tetragonal ZnCrSi$_{4}$O$_{10}$ (space group P4/ncc, no. 130) was studied in DFT-PBEsol, where its volume equals 12.0 Å³ per atom.

Pd5Pt4 (space group C2/m) was studied in EAM (force field), where its lowest optical phonon at the zone centre (negative if imaginary) equals 69.12 cm⁻¹.

Within hybrid DFT (HSE06), monoclinic Au$_{8}$Zn$_{2}$Al (space group C2/m, no. 12) (biaxially strained by -3% in the (100) plane) is found to have a theoretical band gap of 0.00 eV.

Zn2CdSe3 (space group Cmc21) was studied in RS-DDH, where its theoretical band gap equals 2.13 eV.

Within DFT-PBEsol, monoclinic Co$_{6}$SiGe$_{3}$ (space group Cm, no. 8) (uniaxially strained by -2.4% along [001]) is found to have a density of states within about 0.2 eV of the Fermi level of 0.443 states/eV per atom, an energy relative to the unstrained cell of 5.464 meV/atom and a uniaxial stress, positive in tension of -6.045 GPa.

Within DFT (r2SCAN), SiN2 (space group Pa-3) (+2.4% uniaxial strain along [001], other dimensions held) is found to have an energy relative to the unstrained cell of 8.995 meV/atom and a uniaxial stress, positive in tension of 16.47 GPa.

Within B1WC, cubic HgTe (space group F-43m, no. 216) (remark: doubtful: the k-mesh, or the interpolation on it, may be too coarse) is found to have a theoretical smallest direct gap of 0.324 eV. When HgTe (F-43m) is measured, the band gap is 0 eV (a semimetal, at an unstated temperature).

PbGeTe6 (space group P4/mmm) (+0.8% biaxial strain in the (110) plane) was studied in DFT-PBEsol, where its density of states within about 0.2 eV of the Fermi level equals 0.402 states/eV per atom and its mean in-plane stress, positive in tension equals 0.405 GPa.

SbP (space group C2/m) (at 1 GPa) was studied in hybrid DFT (HSE06), where its density of states within about 0.2 eV of the Fermi level equals 0.166 states/eV per atom and its mean Fermi velocity equals 14.26 10⁵ m/s.

AgIn3P2Se2 (space group P-4m2) was studied in hybrid DFT (HSE06), where its theoretical band gap equals 0.93 eV.

Within PBEsol+DMFT, orthorhombic Ba$_{2}$IrCoCd$_{4}$ (space group Amm2, no. 38) is found to have a largest lasting moment of a d shell in the paramagnet of 0.685 μB, a largest instantaneous moment of a d shell of 1.394 μB and a mass enhancement of the quasiparticles of 1.551.

Within rVV10, monoclinic C$_{3}$H$_{3}$IN$_{2}$O$_{3}$ (space group P2$_{1}$/m, no. 11) is found to have a volume of 12.7 Å³ per atom.

Within DFT (r2SCAN), hexagonal CsBrF$_{2}$ (space group P6$_{3}$/mmc, no. 194) is found to have a formation energy of -1.95 eV per atom.

rhombohedral KHI$_{2}$ (space group R-3m, no. 166) was studied in BEEF-vdW, where its formation energy equals -0.85 eV per atom.

orthorhombic ZrSc$_{2}$Pt$_{3}$Hg$_{3}$ (space group Amm2, no. 38) was studied in DFT (r2SCAN), where its density of states within about 0.2 eV of the Fermi level equals 0.718 states/eV per atom.

orthorhombic Ag$_{3}$TeSe$_{4}$ (space group Imma, no. 74) was studied in PET-OMAD-S (machine-learned potential), where its volume equals 21.6 Å³ per atom.